Computed values

compound & space group & case & theory & remark & result & expt. \\
\hline
NiZrO3 & R-3 & - & DFT-PBEsol & - & maximum local spin moment 1.542 Bohr magnetons & - \\
intermetallic CoPt$_{7}$ & Fm$\bar{3}$m & (001)-plane biaxial strain: -2% & DFT-r2SCAN & - & calculated band gap 0.00 eV & - \\
Ti5Pd2NiSi8 & Pm & - & PET-OMat-S (machine-learned potential) & - & mean atomic volume 14.6 Å3/atom & - \\
Cr3AgSe8 & C2/m & spins alternating (010) planes & DFT-r2SCAN & - & mean atomic volume 23.8 Å3/atom & - \\
C$_{9}$H$_{3}$Cl$_{2}$NO$_{2}$S & C2/c & - & HSE06+D3(BJ) & - & calculated band gap 3.70 eV & - \\
L-Mg$_{2}$NF & - & - & DFT-PBEsol & - & mean atomic volume 10.9 Å3/atom & volume 11.00 Å³/atom (diffraction) \\
Bi$_{2}$SbS$_{4}$ & Imma & - & optB86b-vdW & - & electronic density of states near the Fermi level (within about 0.4 eV) 0.337 states/eV per atom & - \\
Lu2NBi & P4/nmm & - & DFT-PBEsol & - & mean atomic volume 21.2 Å3/atom & - \\
InHBrI & P3m1 & - & rev-vdW-DF2 & - & mean atomic volume 23.3 Å3/atom & - \\
calcium tin copper oxide CaSn$_{2}$Cu$_{3}$O$_{6}$ & P4mm & - & DFT-r2SCAN & - & electronic density of states near the Fermi level (within about 0.4 eV) 0.359 states/eV per atom & - \\
manganese nickel vanadium oxide MnNiV$_{2}$O$_{7}$ & C2 & uniaxial [001] strain of -1.5% & DFT-PBEsol & not the ground state & mean atomic volume 11.6 Å3/atom & - \\
InK$_{3}$H$_{2}$F$_{4}$ & C2/m & - & DFT-PBEsol & - & effective mass of electrons 1.42 m_e & - \\
XeCl2 & I4/mmm & - & DFT (LDA) & - & formation energy from the elements -0.14 eV/atom & - \\
intermetallic TaNbRe$_{4}$Mo$_{2}$ & P$\bar{4}$m2 & - & DFT-r2SCAN & - & mean atomic volume 15.7 Å3/atom & - \\
2H delafossite CuYO$_{2}$ & - & (10$\bar{1}$0)-plane biaxial strain: -1.2% & G0W0+BSE & - & ground-state direct-exciton binding energy 0.956 eV; E$_{X}$ (lowest bright state) 3.610 eV; refractive index n at 589 nm with electron-hole interaction 2.316 & - \\
molybdenum arsenide Mo$_{2}$As$_{3}$ & C2/m & (001)-plane biaxial strain: +1.6%, cell clamped out of plane & DFT-r2SCAN & - & avg. NN distance r$_{NN}$ 2.523 Å; shortest Mo nearest-neighbour distance 2.527 Å; maximum distance from Mo to its first-shell neighbors 3.326 Å & - \\